PET-OMAD-S (machine-learned potential) predicts that GeSi$_2$ (P-3m1, #164) has an atomic volume of 21 A^3/atom.

MACE-MPA-0 (machine-learned potential) predicts that orthorhombic Mo$_2$C (+2% biaxial strain in the (001) plane) has an atomic volume of 13 A^3/atom.

DFT-PBE predicts that Ag$_3$Co$_3$Sn$_2$ (R3m, #160) (spins ferromagnetic) has an atomic volume of 16 A^3/atom.

MACE-MPA-0 (machine-learned potential) predicts that SnSi9 (R3m) has an atomic volume of 22 A^3/atom.

DFT-PBE predicts that Ti$_3$PtSi$_4$ (Pm, #6) (+1.5% biaxial strain in the (010) plane) has an atomic volume of 15 A^3/atom.

DFT-PBEsol gives ordered Ga$_{0.8}$Al$_{0.2}$As (Imm2, #44) (+2.25% uniaxial strain along [010]) an atomic volume of 23 A^3/atom.

Experimentally, unstrained CrVO4 (Cmcm) has a volume of 11.38 Å³/atom (diffraction). PET-OMat-S (machine-learned potential) gives CrVO$_4$ (P-42$_1$m, #113) (-1.2% biaxial strain in the (100) plane) an atomic volume of 10 A^3/atom.

DFT-PBE predicts that RbCs3BrICl2 (P4/mmm) has an atomic volume of 49 A^3/atom.